DFT results

BC8 carbon, +1.2% (110) biaxial strain by r2SCAN → V/N 6 Å³/atom [expt.: unstrained C (Fd-3m): volume = 5.67 Å³/atom (323 K, diffraction)]
MgGeSi2O6 (R3, no. 146) by PBE → V/N 13 Å³/atom
aluminum orthophosphate tridymite (P63mc, no. 186) by PBE → V/N 18 Å³/atom [expt.: AlPO4 (P3121): volume = 12.89 Å³/atom (diffraction)]
lead zirconate titanate 50/50 (I4mm, no. 107) by PET-MAD-S 1.6 (machine-learned potential) → V/N 14 Å³/atom
InGaAl2N4 (Cm), +1.5% uniaxial strain along [001] by PET-MAD-S 1.6 (machine-learned potential) → V/N 12 Å³/atom
WHfO5 (Pmn21, no. 31), at 4 gigapascals by r2SCAN → V/N 14 Å³/atom
Sn5Ge3 (P-43m), -2.4% biaxial strain in the (001) plane by PBEsol → V/N 29 Å³/atom
IrMgP2 (R3m, no. 160) by SevenNet-l3i5 (machine-learned potential) → V/N 21 Å³/atom
beta-gallium monosulfide (P63/mmc, no. 194), +0.8% (0001) biaxial strain by PBE+D3(BJ) → V/N 22 Å³/atom [expt.: unstrained GaS (P63/mmc): volume = 21.57 Å³/atom (diffraction)]
Mo5B2Si (I4/mcm) by PET-OMat-S (machine-learned potential) → V/N 13 Å³/atom [expt.: volume = 12.46 Å³/atom (diffraction)]
tetrataenite (FeNi), -0.5% (001) biaxial strain by PBE → V/N 11 Å³/atom [expt.: unstrained FeNi (P4/mmm): volume = 11.49 Å³/atom (diffraction)]
TiSnBa2O6 (Fm-3m, no. 225), at 3 gigapascals by PBEsol+SOC → V/N 13 Å³/atom
Al2LiNaO4 (Pc, no. 7), +1% (100) biaxial strain by MACE-MPA-0 (machine-learned potential) → V/N 12 Å³/atom
Ni3B (Pnma), at 6 GPa by PET-OMat-S (machine-learned potential) → V/N 9 Å³/atom [expt.: Ni3B (Pnma) at ambient pressure: volume = 9.48 Å³/atom (293 K, diffraction)]
InRbCs2F6 (Fm-3m, no. 225) by MACE-MPA-0 (machine-learned potential) → V/N 22 Å³/atom
WTi4N5 (Immm, no. 71) by SevenNet-0 (machine-learned potential) → V/N 10 Å³/atom